First-principles data

B4C2SeS, sheet; HSE06@PBE; calculated E_gap: 1.8 eV
BiZn in No. 61; PBE; cell volume per atom: 28 Å³/atom; vs experiment: BiZn (P63mc): volume = 33.44 Å³/atom (diffraction)
Ba2N (10-11) in No. 166, film 6.7 angstroms in thickness; r2SCAN+D3(BJ); density of states N(E) averaged over approximately EF ± 0.2 eV: 0.496 states/eV per atom
L11 CuPt, neutral point defect V_Pt, Pt-rich environment, 32 atoms per supercell; r2SCAN; E_form: 1.9 eV
theta-NTa (11-20), film 5.9 angstroms in thickness; rev-vdW-DF2; density of states N(E) averaged over approximately EF ± 0.2 eV: 0.568 states/eV per atom
AlCu2GaO4 in No. 12, neutral point defect H_i, +2.4% biaxial strain in the (10-10) plane, 32-atom supercell; LDA (remark: doubtful); total spin magnetic moment of the cell: 0.094 μB; largest local magnetic moment (spin contribution): 0.019 μB
In2Ga3Sb5 in P1, neutral In vacancy (site 1 of 2), 30-atom cell, from the pure elements; r2SCAN+D3(BJ)-ATM (remark: doubtful: it includes the strain energy of another functional's geometry); E_form: 2.3 eV
α-cristobalite O2Si (100), film 7.6 angstroms in thickness; HSE06; EA: 2.0 eV; vs experiment: O2Si (phase not stated): electron affinity = 0.9 eV
GeSiW, (100)-oriented film, with a thickness of about 8 Å; PBEsol; cell length a: 3.252 Å; lattice constant b: 8.003 Å; avg. NN distance rNN: 2.578 Å; thickness between the outermost atoms: 6.691 Å
InGa3Se4 in Cm, sheet, 1 layer; r2SCAN+rVV10 (remark: doubtful); EA: 3.8 eV
C5Hf3NbTi in No. 8, neutral point defect V_C (site 4 of 5), 30-atom host supercell, chemical potentials taken from the elemental phases; optB88-vdW (remark: doubtful: it includes the strain energy of another functional's geometry); E_form: 1.6 eV
SnSi5 in P3m1, (11-20) surface, 4.0 Å film, hydrogen-capped; HSE06@PBE; calculated E_gap: 2.7 eV